Computed values

formula; space group; system; measured; functional; result
NiHfGe; Pnma; NSP calculation; -; r2SCAN meta-GGA; V/N 15 Å³/atom
NaBC4O8; P4/nbm; -; NaBC4O8 (Cmcm): volume 11.74 Å³/atom (295 K, diffraction); r2SCAN meta-GGA; V/N 11 Å³/atom
InNbTe2; P-6m2; -; -; r2SCAN meta-GGA; "photon-energy span of the hyperbolic band 0.10 eV; C* value in CIELAB colour space 5; lightness L* 69; a* 5; CIELAB yellow-blue coordinate b* 1; lowest principal plasma energy 2.32 eV"
In4PdCa; Cmcm; -; -; r2SCAN meta-GGA; "density ρ 7.10 g/cm3; E_hull (compound itself excluded from the hull) 11 meV/atom; E_coh 3.16 eV per atom; electronic DOS g(E_F) 0.32 per eV per atom"